Computed values

At the rev-vdW-DF2 level, InGaSe₂ (P3m1, no. 156) (-1.5% strain applied along the [11-20] axis) shows an average lateral strain of 0.371 %.
At the GGA-PBEsol level, TiTa2Nb3N6 (P3m1) (+0.8% biaxial strain in the (0001) plane) shows a volume per atom of 10.6 A^3/atom.
According to GGA-PBEsol, IrPtCu (P3m1) has a formation energy from the elements of 0.05 eV per atom.
Experiment gives unstrained AuAl2 (Fm-3m) a volume of 18.00 Å³/atom (diffraction). According to EAM (force field), purple plague (gold dialuminide) (Fm-3m, no. 225) (+0.8% strain applied along the [001] axis) has a volume per atom of 19.8 A^3/atom.
According to r²SCAN, Sc2TiFeO6 (Amm2) has a net spin moment of 0.40 μ_B/atom.
At the LAK level, InAl₃N₄ (Cm, no. 8) (uniaxial strain ∥ [010]: +3%, transverse dimensions constant) shows a hole eff. mass (directional harmonic avg.) of 1.428 m0.
At the GGA-PBEsol level, Sb₄N₅ (I4/m, no. 87) shows a DOS within ~0.2 eV of E_F of 0.266 states/eV per atom.
At the LDA level, IrPt₂NiSi₂ (R-3m, no. 166) shows a lattice parameter a of 3.364 Å, a c lattice constant of 26.55 Å, a volumetric mass density of 13.35 g/cc, a mean NN distance of 2.386 Å, a shortest Ir–X distance (X in the first shell) of 2.695 Å and a longest center-to-vertex distance in the Ir coordination polyhedron of 2.695 Å.
According to SevenNet-l3i5 (machine-learned potential), CoPt₂Cu (I-4m2, no. 119) (remark: without LO-TO splitting) has an ω_max(Γ) of 192 cm^-1.
According to PBE+D3(BJ), BaAg₂S₂ (P-3m1, no. 164) has a calculated E_g of 0.85 eV.
According to rev-vdW-DF2, Ge₂SbGaTe₅ (P3m1, no. 156) (biaxial ε_∥ = -3%, (0001) plane) has a DOS within ~0.2 eV of E_F of 0.360 states/eV per atom, an elastic strain energy of 12.17 meV/atom and an average in-plane stress (tensile positive) of -2.362 GPa.
At the PET-OMat-S (machine-learned potential) level, AgCuCoSn (Pmm2, no. 25) shows a volume per atom of 15.4 A^3/atom.